Calculated properties

V2CN [P-3m1] (-1% uniaxial strain along [0001]) was studied in DFT (PBEsol), where its mean atomic volume equals 8.7 Å³/atom.

HfNCl [R-3m] was studied in optB88-vdW, where its mean atomic volume equals 17.2 Å³/atom.

Experiment gives Bi (R-3m) a volume of 35.39 Å³/atom (diffraction). Bi [Fm-3m] was studied in PBEsol+SOC, where its mean atomic volume equals 30.9 Å³/atom.

Co<sub>3</sub>NiSi<sub>8</sub> [No. 65] (uniaxial strain ε = +2% along [100]) was studied in DFT (PBE), where its mean atomic volume equals 13.0 Å³/atom.

Within SevenNet-l3i5 (machine-learned potential), MgCu3S4 [P4mm] (at 4 GPa) is found to have a mean atomic volume of 16.8 Å³/atom.

Experimentally, BP (F-43m) has a volume of 11.77 Å³/atom (diffraction). zinc-blende boron monophosphide [No. 216] was studied in GFN1-xTB (tight binding), where its mean atomic volume equals 12.0 Å³/atom.

Mn<sub>3</sub>AlC [No. 221] (nonmagnetic calculation) was studied in DFT (PBE), where its mean atomic volume equals 10.8 Å³/atom.

YSc<sub>2</sub>InN<sub>4</sub> [No. 66] was studied in DFT (PBE), where its mean atomic volume equals 12.8 Å³/atom.

L10 NiPt [No. 123] was studied in MEAM (force field), where its mean atomic volume equals 13.0 Å³/atom.

PbSrHf<sub>2</sub>O<sub>6</sub> [No. 25] was studied in SevenNet-l3i5 (machine-learned potential), where its mean atomic volume equals 14.4 Å³/atom.

AlB<sub>3</sub>N<sub>4</sub> [No. 25] (under 1.5 GPa pressure) was studied in rev-vdW-DF2, where its mean atomic volume equals 9.3 Å³/atom.

Within DFT-LDA, CuAu-ordered GaAlAs2 [P-4m2] (+2% biaxial strain in the (001) plane) is found to have a mean atomic volume of 22.7 Å³/atom.

Within PBE+D3(BJ), ordered InP<sub>0.5</sub>As<sub>0.5</sub> [No. 160] ((0001) plane strained biaxially by -2.4%) is found to have a mean atomic volume of 26.4 Å³/atom.

In experiments on unstrained NaO4I (I41/a), the volume is 14.18 Å³/atom (diffraction). scheelite-type NaO<sub>4</sub>I [No. 88] ((001) plane strained biaxially by +1.5%) was studied in PET-OMAD-S+D3(BJ) (machine-learned potential), where its mean atomic volume equals 14.0 Å³/atom.

When HfSi (Pnma) at ambient pressure is measured, the volume is 16.97 Å³/atom (diffraction). Within PET-OMat-S (machine-learned potential), HfSi [P63/mmc] (at 3 GPa) is found to have a mean atomic volume of 19.6 Å³/atom.

Within MEAM (force field), Mn3Fe9Co4 [Pmmm] (+0.75% uniaxial strain along [001]) is found to have a mean atomic volume of 11.7 Å³/atom.